SnAu (P63/mmc): calculated and measured properties

Formation energy. Calculations give -0.022 eV/atom with GGA-PBE, -0.07 eV/atom with MACE-MPA-0 (machine-learned potential), -0.037 eV/atom with GGA-PBEsol, -0.006 eV/atom with r²SCAN+SOC and -0.061 eV/atom with WC. Measurements give -30.5 kJ/mol, or -0.158 eV per atom (formation enthalpy, at 273 K, by metal solution calorimetry).

Lattice constant a. Calculations give 4.741 Å with GGA-PBEsol. Measurements give 4.35 Å (NiAs type (B8)).

Lattice constant c. Calculations give 5.533 Å with GGA-PBEsol. In the lab it is 5.55 Å (NiAs type (B8)).